Simulation summary

Formula, Space group, System, Functional, Result, expt.
monoclinic ordered PtGe0.25Si0.75, "Pm, No. 6", "silicon-site aluminum (site 2 of 3), 1 of 12 replaced", DFT (PBEsol), lattice constant a 5.633 Å; lattice constant b 3.615 Å; lattice constant c 5.990 Å; mean distance from the doped site to its 8 nearest neighbours 2.657 Å; change in volume per atom 0.175 %, -
rhombohedral ScGeSbTe4, "R3m, No. 160", "antimony-site magnesium, 1 of 4 replaced", r²SCAN+rVV10, lattice constant a 4.133 Å; lattice constant c 42.41 Å; mean distance from the doped site to its 6 nearest neighbours 2.997 Å; change in volume per atom -0.869 %, -
monoclinic GeSi2O6, "C2, No. 5", "oxygen-site nitrogen (site 1 of 3), 4.17% N-doped", DFT (PBE), lattice constant a 8.819 Å; lattice constant b 5.015 Å; lattice constant c 5.580 Å; mean distance from the doped site to its 2 nearest neighbours 1.780 Å; change in volume per atom 0.581 %, -
trigonal NbLiO3, -, -, DFT (PBE), lattice constant a 5.190 Å; lattice constant c 14.02 Å, "a = 5.148, c = 13.863 Å (trigonal, 298 K)"
triclinic ordered BaSe0.75S1.25, "P1, No. 1", "sulfur-site antimony (site 4 of 5), 1 of 15 replaced", DFT (r2SCAN), lattice constant a 4.845 Å; lattice constant b 9.319 Å; lattice constant c 9.695 Å; mean distance from the doped site to its nearest neighbour 2.542 Å; change in volume per atom 1.354 %, -
chalcopyrite GaAgSe2, -, "selenium-site antimony, 25% Sb-doped", DFT (PBEsol), lattice constant a 5.976 Å; lattice constant c 11.50 Å; mean distance from the doped site to its 4 nearest neighbours 2.635 Å; change in volume per atom 4.670 %, -
rhombohedral ordered Sc0.5Ga0.5N, "R-3m, No. 166", "scandium-site titanium, 1 of 7 replaced", DFT (PBEsol), lattice constant a 3.085 Å; lattice constant c 14.78 Å; mean distance from the doped site to its 6 nearest neighbours 2.128 Å; change in volume per atom -1.118 %, -
monoclinic HfSiC2, "Cm, No. 8", "hafnium-site niobium (site 1 of 2), biaxially strained by -1.5% in the ordered crystal's own (11-20) plane, 1 out of 8", DFT (PBE), lattice constant a 5.685 Å; lattice constant b 3.350 Å; lattice constant c 10.87 Å; mean distance from the doped site to its 4 nearest neighbours 2.048 Å; change in volume per atom -0.600 %, -
trigonal ordered Ta0.5Nb1.5C, "P3m1, No. 156", -, DFT (PBE), lattice constant a 3.132 Å; lattice constant c 9.959 Å, -
Mg3ZnO4, Cmmm, -, DFT (PBE), lattice constant a 6.037 Å; lattice constant b 8.543 Å; lattice constant c 3.024 Å; density 4.308 g/cm³; mean distance to the nearest neighbour 2.124 Å; mean distance from Mg to its 6 nearest neighbours 2.128 Å, -
C40 NbSi2, "P6_222, No. 180", -, DFT (PBE), lattice constant a 4.810 Å; lattice constant c 6.608 Å; density 5.609 g/cm³; mean distance to the nearest neighbour 2.588 Å; shortest distance between two atoms 2.571 Å, "a = 4.797, c = 6.592 Å (CrSi2 type), density 5.7 g/cm³ (X-ray)"
trigonal ordered Sn0.0625Ge0.8125Si0.125, "P3m1, No. 156", "germanium-site indium (site 6 of 13), 2.56% In-doped", DFT (PBE), lattice constant a 4.083 Å; lattice constant c 26.95 Å; mean distance from the doped site to its 4 nearest neighbours 2.618 Å; change in volume per atom 0.939 %, -
tetragonal ordered Hf0.5Zr0.5O2, "P-4m2, No. 115", "oxygen-site fluorine (next to 2 Hf), 1 of 16 replaced", DFT (PBE), lattice constant a 3.626 Å; lattice constant c 5.251 Å; mean distance from the doped site to its 2 nearest neighbours 2.143 Å; change in volume per atom 0.572 %, -
ZrSnS2Se2, P3m1, "Ga substituting for Sn, 1 in 4", r²SCAN+D3(BJ), lattice constant a 3.688 Å; lattice constant c 12.15 Å; mean distance from the doped site to its 6 nearest neighbours 2.568 Å; change in volume per atom -1.986 %, -
Ta2PdS3Se3, -, free-standing 2D crystal, DFT (PBE), lattice constant a 3.327 Å; lattice constant b 18.76 Å; mean distance to the nearest neighbour 2.467 Å; height between the outermost atoms 3.844 Å; mean distance from S to its 3 nearest neighbours 2.448 Å, -
FeSi-type RuSi, "P2_13, No. 198", -, DFT-LDA, lattice constant a 4.664 Å; density 8.457 g/cm³; mean distance to the nearest neighbour 2.365 Å; shortest distance between two atoms 2.365 Å, "a = 4.7 Å (cubic, T^4), density 8.3 g/cm³ (cubic, T^4)"
tetragonal ordered Sr0.5Ca0.5TiO3, "I-42m, No. 121", -, DFT (r2SCAN), lattice constant a 5.443 Å; lattice constant c 7.842 Å, -
zinc-blende BP, "F-43m, No. 216", "phosphorus-site germanium, 1 of 27 replaced", DFT (PBEsol), lattice constant a 4.530 Å; mean distance from the doped site to its 4 nearest neighbours 2.044 Å; change in volume per atom 0.574 %, -
hcp Ni, "P6_3/mmc, No. 194", -, DFT-LDA, lattice constant a 2.419 Å; lattice constant c 3.975 Å; density 9.677 g/cm³; mean distance to the nearest neighbour 2.419 Å; shortest distance between two atoms 2.419 Å, "a = 2.495, c = 4.048 Å (hcp, 298 K); Ni (α): density 8.9 g/cm³ (293 K)"
Hf2ZrSSe5, P3m1, "Nb substituting for Hf (site 1 of 2), 1 in 14", PBE+D3(BJ), lattice constant a 3.693 Å; lattice constant c 18.05 Å; mean distance from the doped site to its 6 nearest neighbours 2.623 Å; change in volume per atom -0.830 %, -
trigonal MoW2N3 (molybdenum tungsten nitride), "P31c, No. 159", "tungsten-site vanadium (site 1 of 2), 1 of 12 replaced", DFT (r2SCAN), lattice constant a 4.953 Å; lattice constant c 5.716 Å; mean distance from the doped site to its 6 nearest neighbours 2.171 Å; change in volume per atom -0.849 %, -
trigonal WTaSSe3, "P3m1, No. 156", "tantalum-site vanadium, 1 of 4 replaced", PBE+D3(BJ), lattice constant a 3.307 Å; lattice constant c 12.48 Å; mean distance from the doped site to its 6 nearest neighbours 2.460 Å; change in volume per atom -1.176 %, -
Ti3MoCN, C2, -, DFT (PBE), lattice constant a 5.948 Å; lattice constant b 8.739 Å; lattice constant c 4.149 Å; density 5.703 g/cm³; mean distance to the nearest neighbour 2.052 Å; mean distance from Mo to its 3 nearest neighbours 2.074 Å, -
AlB2-type YB2, P6/mmm, "C substituting for B, 12.5% C", DFT (r2SCAN), lattice constant a 3.237 Å; lattice constant c 3.883 Å; mean distance from the doped site to its 3 nearest neighbours 1.845 Å; change in volume per atom -3.354 %, -
BaSrHfZrO6, P4/mmm, "Sb substituting for Zr, 1 in 4", DFT (PBEsol), lattice constant a 4.146 Å; lattice constant c 16.61 Å; mean distance from the doped site to its 6 nearest neighbours 2.104 Å; change in volume per atom 0.373 %, -
ferroelectric TaLiO3, "R3c, No. 161", -, DFT (PBEsol), lattice constant a 5.139 Å; lattice constant c 13.77 Å; density 7.463 g/cm³; mean distance to the nearest neighbour 1.944 Å; shortest distance between two atoms 1.922 Å, "a = 5.155, c = 13.784 Å (undoped, melt Li/Ta 0.951, powder X-ray diffraction), density 7450 kg/m³ (single crystal, trigonal 3m)"
trigonal ordered AlP0.5As0.5, "P3m1, No. 156", -, DFT (PBEsol), lattice constant a 3.933 Å; lattice constant c 6.463 Å; density 3.066 g/cm³; mean distance to the nearest neighbour 2.395 Å; mean distance from P to its 4 nearest neighbours 2.389 Å, -
trigonal ScGaAlN3 (scandium gallium aluminum nitride), "P3m1, No. 156", "scandium-site zirconium, 1 of 4 replaced", DFT (PBE), lattice constant a 3.050 Å; lattice constant c 7.457 Å; mean distance from the doped site to its 6 nearest neighbours 2.224 Å; change in volume per atom 0.837 %, -
CdInAlO4, R3m, -, DFT (PBE), lattice constant a 3.362 Å; lattice constant c 27.27 Å; density 5.940 g/cm³; mean distance to the nearest neighbour 2.018 Å; shortest distance between two atoms 1.857 Å, -
K2PdCl4, P4/mmm, "Sr substituting for K, under +0.75% of biaxial strain in the (001) plane, 1 in 8", DFT (PBEsol), lattice constant a 7.037 Å; lattice constant c 4.007 Å; mean distance from the doped site to its 8 nearest neighbours 3.025 Å; change in volume per atom -1.683 %, -
NiWO4, P2/c, -, DFT (PBEsol), lattice constant a 4.530 Å; lattice constant b 5.626 Å; lattice constant c 4.893 Å; density 8.163 g/cm³; mean distance to the nearest neighbour 1.877 Å; β of the conventional cell 90.14 °, "a = 4.599, c = 4.907 Å (monoclinic wolframite, diffraction, on the paper's own axes)"
pyrite PdSe2, -, "palladium-site platinum, 1 of 8 replaced", DFT (PBEsol), lattice constant a 6.150 Å; mean distance from the doped site to its 6 nearest neighbours 2.548 Å; change in volume per atom -0.144 %, -